DFT results

- magnesium difluoride (MgF2) (P6222): CHGNet 0.3.0 (machine-learned potential) volume 21.8 Å³ per atom [expt.: MgF2 (P42/mnm): volume 10.73 Å³/atom (diffraction)]